Simulation summary

[DFT-LDA] nitrogen in P63/mmc, +3% uniaxial strain along [11-20] (remark: without LO-TO splitting): ω_max(Γ) = 2289 cm^-1; vs experiment: unstrained N2 (Pa-3): highest zone-centre phonon = 2328 cm⁻¹ (Raman)
[PET-OMAD-S+D3(BJ) (machine-learned potential)] Al2Li2SSe3 in C2 (remark: without LO-TO splitting): ω_max(Γ) = 419 cm^-1
[DFT (PBEsol)] ZrZn2N2 in P-3m1 (remark: without LO-TO splitting): ω_max(Γ) = 512 cm^-1
[PET-OMAD-S (machine-learned potential)] Mo2Si in I4/mcm (remark: without LO-TO splitting): ω_max(Γ) = 477 cm^-1
[r²SCAN+D3(BJ)] Te2Se in R3m (remark: without LO-TO splitting): ω_max(Γ) = 204 cm^-1
[HSE06 hybrid DFT] Cd4SSe3 in Pmn21, at 1.5 GPa (remark: without LO-TO splitting): ω_max(Γ) = 276 cm^-1
[HSE06 hybrid DFT] SrPdPt2O6 in Cmmm, +3% biaxial strain in the (100) plane (remark: without LO-TO splitting): ω_max(Γ) = 713 cm^-1
[HSE06 hybrid DFT] silica in C2, -0.8% biaxial strain in the (010) plane (remark: without LO-TO splitting): ω_max(Γ) = 1236 cm^-1; vs experiment: unstrained SiO2 (rutile (stishovite), P42/mnm): highest zone-centre phonon = 967 cm⁻¹ (Raman scattering)
[SevenNet-l3i5 (machine-learned potential)] GaOsSr2 in R3m (remark: without LO-TO splitting): ω_max(Γ) = 217 cm^-1
[SevenNet-l3i5 (machine-learned potential)] Zn4AgPtLa2 in Amm2 (remark: without LO-TO splitting): ω_max(Γ) = 179 cm^-1
[HSE06 hybrid DFT] Au2IrCd3 in P4/mmm (remark: without LO-TO splitting): ω_max(Γ) = 170 cm^-1
[r2SCAN meta-GGA] MoMgN2 in P63/mmc (remark: without LO-TO splitting): ω_max(Γ) = 794 cm^-1